DFT results

Sr$_2$GeO$_4$ [Fddd] by WC (remark: doubtful: it includes the strain energy of another functional's geometry) → formation enthalpy -2.59 eV/atom
ZnCd$_2$HgS$_4$ [P-42m] by LDA → computed lowest direct band-gap energy E$_{dir}$ 0.855 eV
CaZr$_2$Ir$_2$ [I4/mmm] by r²SCAN → formation enthalpy -0.78 eV/atom
LiLa$_2$AuO$_2$Se$_2$ [P-4m2], +1.6% biaxial strain in the (001) plane by r2SCAN+D3(BJ)-ATM → elastic strain energy 4.056 meV per atom, half-trace of the in-plane stress tensor (compression negative) 2.076 GPa
Rb$_2$TaSBr$_5$ [I4mm] by PBEsol (remark: doubtful) → m$_e$* 1.08 m0
NbNi$_5$ [F-43m], at 2 GPa by r²SCAN → lowest zone-center optical phonon frequency (negative if imaginary) 104.1 cm^-1
BaSr$_5$Mg$_2$Ag$_4$ [I4/mmm] by PBEsol → atomic volume 31.1 A^3/atom
HfPd$_3$ [Pm-3m] by HSE06 → atomic volume 15.8 A^3/atom [measured: HfPd3 (P63/mmc): volume 15.57 Å³/atom (diffraction)]
Al$_2$CO [R-3m], at 12 GPa by B3PW91 → computed bandgap energy 2.43 eV
RhAg$_5$ [P4/mmm] by HSEsol → atomic volume 16.3 A^3/atom
Y2FeZnC [P4/mmm], +3.6% uniaxial strain along [110], other dimensions held by PBEsol → density of states within about 0.2 eV of the Fermi energy 0.440 states/eV per atom, elastic strain energy 11.21 meV per atom, applied uniaxial stress (σ > 0 for tension) 5.573 GPa
CdPdAu6 [I4/mmm], at 2 GPa by PBEsol (remark: without LO-TO splitting) → highest phonon wavenumber at q = 0 (without LO–TO splitting) 169 cm^-1
WSnO$_4$ [Pnna], +1% biaxial strain in the (001) plane by HSE06 (remark: doubtful: two programs disagree under PBEsol) → computed lowest direct band-gap energy E$_{dir}$ 2.481 eV [measured: unstrained WSnO4 (β, cubic, P213): band gap 2.6 eV]
Nb$_2$TaMo$_3$ [P4mm] by HSEsol → atomic volume 16.2 A^3/atom
Hf$_2$WPd [P4/mmm], +4.5% uniaxial strain along [110] by TPSS → computed bandgap energy 0.00 eV
CsKLi$_2$ZrSe$_4$ [P2] by r²SCAN → ρ 3.527 g/cm3, average nearest-neighbor distance 2.793 angstrom, lattice parameter along the a axis 6.338 angstrom, lattice parameter b 6.305 angstrom, c-axis lattice parameter 7.520 angstrom, interaxial angle β in the conventional cell 111.7 degrees
Zn$_2$N [Pnnm], on the lattice of Co2N by PBEsol → density of states within about 0.2 eV of the Fermi energy 0.343 states/eV per atom
Hf$_3$TaO [Pm-3m], +4.5% uniaxial strain along [110], other dimensions held by HSE06 → computed bandgap energy 0.00 eV
Ta2VSi2C5 [P3m1] by PBEsol → density of states within about 0.2 eV of the Fermi energy 0.425 states/eV per atom
K$_2$Ag$_2$ThS$_4$ [C2/m], +0.8% uniaxial strain along [100] by SevenNet-0 (machine-learned potential) → elastic strain energy 0.262 meV per atom, applied uniaxial stress (σ > 0 for tension) 0.408 GPa
Au$_2$MgZnAs$_2$ [P-4m2] by rev-vdW-DF2 → formation enthalpy -0.08 eV/atom
Y$_2$Si$_3$ [Fdd2] by vdW-DF2 → density of states within about 0.2 eV of the Fermi energy 0.415 states/eV per atom
TiMo$_2$ [Cmcm] by PBEsol → atomic volume 15.3 A^3/atom
CoB [Cmcm] by PBEsol+DMFT → largest paramagnetic-state d-shell local moment at long times 0.113 Bohr magnetons, largest equal-time local magnetic moment of any d shell 1.411 Bohr magnetons, quasiparticle mass renormalization 1.315